Computed values

r2SCAN+rVV10 predicts that orthorhombic zinc silicon nitride (space group Pna2$_{1}$, #33) has a K$_{0}$ of 218 GPa.
r2SCAN meta-GGA gives LiBeGa3As4 (space group I222) a K$_{0}$ of 70 GPa.
r2SCAN+rVV10 predicts that O$_{6}$RbTi$_{2}$Y (space group P4/mmm, #123) has a K$_{0}$ of 90 GPa.
DFT (PBEsol) gives Hg$_{2}$Nb$_{6}$Zn (space group I4/mmm, #139) a K$_{0}$ of 146 GPa.
r2SCAN meta-GGA gives AgAu$_{5}$In$_{2}$Pd$_{10}$Ti$_{2}$ (space group C2/m, #12) a K$_{0}$ of 163 GPa.
r2SCAN meta-GGA gives CuGaHg$_{2}$S$_{4}$ (space group I$\bar{4}$, #82) a K$_{0}$ of 70 GPa.
r2SCAN meta-GGA gives lanthanum sesquioxide (La$_{2}$O$_{3}$) (space group P2$_{1}$/m, #11) a K$_{0}$ of 63 GPa. In the lab, La2O3 (P-3m1) shows a bulk modulus of 102 GPa (powder, high-pressure X-ray diffraction).
r2SCAN meta-GGA predicts that aluminium trifluoride (AlF$_{3}$) (space group P$\bar{1}$, #2) has a K$_{0}$ of 49 GPa. Measurements on AlF3 (R-3c) find a bulk modulus of 53.06 GPa (powder, 295 K, diamond-anvil X-ray diffraction).
r2SCAN meta-GGA predicts that Ge$_{8}$Ir$_{8}$K$_{3}$NaZn$_{4}$ (space group P4mm, #99) has a K$_{0}$ of 35 GPa.
r2SCAN meta-GGA gives MoO$_{8}$RbVZn$_{2}$ (space group P$\bar{1}$, #2) a K$_{0}$ of 31 GPa.
r2SCAN meta-GGA predicts that Au2In (space group I4/mmm) has a K$_{0}$ of 98 GPa.
r2SCAN+U predicts that MgMn$_{3}$Mo$_{4}$O$_{16}$ (space group P2, #3) has a K$_{0}$ of 133 GPa.
r2SCAN meta-GGA predicts that BaPd (space group Cmcm, #63) has a K$_{0}$ of 34 GPa.
r2SCAN meta-GGA gives dilithium tungstate (Li$_{2}$WO$_{4}$) (space group Fd$\bar{3}$m, #227) a K$_{0}$ of 73 GPa.
r2SCAN meta-GGA gives AsSnV$_{3}$W$_{13}$ (space group I4mm, #107) a K$_{0}$ of 216 GPa.
r2SCAN+U gives Mg$_{4}$MnO$_{5}$ (space group I4/m, #87) a K$_{0}$ of 164 GPa.